First-principles data

EAM (force field) gives W2Cu [P-3m1] (remark: without LO-TO splitting) a top zone-centre optical mode of 237 cm^-1. DFT (r2SCAN) predicts that NaRh3B [P6/mmm] (lattice fixed to that of NaPt3B) has a DOS within ~0.2 eV of EF of 1.007 states/eV per atom. hybrid DFT (HSE06) gives Hf2Mn3Ir [R-3m] ((11-20) biaxial strain, ε = -1%) (remark: not the ground state) a net magnetic moment μ of 1.38 μ_B/atom. hybrid DFT (HSE06) gives hafnium digermanide (HfGe2) [Fddd] (lattice fixed to that of TiGe2) a lowest zone-centre optic mode frequency (negative when imaginary) of 116.6 cm^-1. PBEsol+DMFT predicts that TaTiGe2Si2 [C2] has a maximum dynamically screened moment of a d shell in the paramagnetic state of 0.080 Bohr magnetons, a largest instantaneous d-electron local moment of 1.628 Bohr magnetons and a mass enhancement m*/m of 1.051. Experimentally, unstrained ScSe (Fm-3m) has a volume of 20.09 Å³/atom (diffraction). hybrid DFT (HSE06) gives rock-salt scandium monoselenide [Fm-3m] ((001) biaxial strain, ε = -2%) a volume per atom of 19.4 Å^3/atom. DFT (r2SCAN) predicts that CaMgAu2Si [I-4m2] (lattice fixed to that of CaMgAu2Al) has an electron-phonon resistivity at 300 K of 33.7 uOhm cm. hybrid DFT (HSE06) gives MgHgS2 [P3m1] a calculated electronic band gap of 1.54 eV. DFT (r2SCAN) predicts that Nb2Ta2GeSi [P4mm] has a D_calc of 10.60 g/cm³, a mean nearest-neighbour (NN) spacing of 2.645 angstrom, a lattice parameter a of 3.754 angstrom, a c lattice constant of 7.207 angstrom and a Ta-site bond length averaged over the 8 nearest neighbours of 2.691 angstrom. WC predicts that Na2AlGaTe4 [I-42m] (remark: without LO-TO splitting) has a top zone-centre optical mode of 312 cm^-1. DFT (r2SCAN) predicts that Rb3CrO3F3 [R3] has an average electron effective mass of 3.34 m_0. vdW-DF3-opt1 gives ScGaWO6 [P-31c] (lattice fixed to that of ScInWO6) a calculated electronic band gap of 1.98 eV. DFT (PBEsol) gives BaSiSe3 [C2/m] a lowest zone-centre optic mode frequency (negative when imaginary) of 33.72 cm^-1, a ⟨ε∞⟩ of 6.492 and a long-wavelength index of refraction (isotropic average) of 2.548. DFT (PBEsol) gives W3Ta8Mo [Immm] (under an applied pressure of 16 GPa) a volume per atom of 15.9 Å^3/atom. r²SCAN+D3(BJ)-ATM predicts that Zr3VN4 [Pmm2] (lattice fixed to that of Zr3TiN4) has a DOS within ~0.2 eV of EF of 0.498 states/eV per atom. HSE12s predicts that Pd6In3Ti2Ga [Cmmm] has a calculated electronic band gap of 0.00 eV. DFT (PBEsol) gives AgZnVS2O2 [C2] a mean nearest-neighbour (NN) distance of oxygen for a coordination number of 2 of 1.827 angstrom and a mean nearest-neighbour (NN) distance of sulfur for a coordination number of 2 of 2.235 angstrom. DFT (PBEsol) gives MgPb2S2Se [I4/mmm] (under an applied pressure of 4 GPa) a lattice parameter a of 4.012 angstrom, a c lattice constant of 16.90 angstrom, a D_calc of 7.105 g/cm³, a mean nearest-neighbour (NN) spacing of 2.685 angstrom, a minimum distance from Mg to its nearest neighbors of 2.528 angstrom and a d_max from Mg to its first coordination shell of 2.837 angstrom. DFT (PBEsol) predicts that AuNi5Sn2 [I4/mmm] (remark: without LO-TO splitting) has a top zone-centre optical mode of 258 cm^-1. PET-OMat-S (machine-learned potential) gives Sn2GeSi [Pmm2] an isotropic shear modulus μ (Hill approximation) of 28.43 GPa, a VRH-averaged elastic modulus E of 71.25 GPa, a ν_VRH of 0.253, a HV (empirical estimate) of 4.293 GPa, a longitudinal sound velocity vl (polycrystalline) of 4.203 km/s and a polycrystalline transverse sound velocity of 2.417 km/s. AM05 predicts that ZnCdSe2 [Cmmm] has a volume per atom of 26.8 Å^3/atom. DFT (PBEsol) gives CsKAl2Pb2 [P4mm] a calculated electronic band gap of 0.00 eV. DFT (PBEsol) predicts that Fr3TeSe [P-6] has a C33 of 19.16 GPa, a C44 of 7.80 GPa, a ν_VRH of 0.301, a longitudinal sound velocity vl (polycrystalline) of 1.886 km/s, a polycrystalline transverse sound velocity of 1.006 km/s and a θD^el of 91.99 K. PBEsol+DMFT predicts that TiCo2Ge [Fm-3m] has a maximum dynamically screened moment of a d shell in the paramagnetic state of 0.498 Bohr magnetons, a largest instantaneous d-electron local moment of 1.436 Bohr magnetons and a mass enhancement m*/m of 1.903.